Calculations on BiSbSeTe2 (#160) with LDA yield an atomic volume of 30.1 Å³ per atom.

Calculations on Mg2AgAu (#225) with r²SCAN yield an atomic volume of 17.6 Å³ per atom.

Calculations on TiBr4 (#13) with PET-MAD-S 1.6+D3(BJ) (machine-learned potential) yield an atomic volume of 29.5 Å³ per atom. Measurements on TiBr4 (Pa-3) find a volume of 35.67 Å³/atom (diffraction).

Calculations on BaPb3 (#166) with GGA-PBEsol yield an atomic volume of 32.5 Å³ per atom.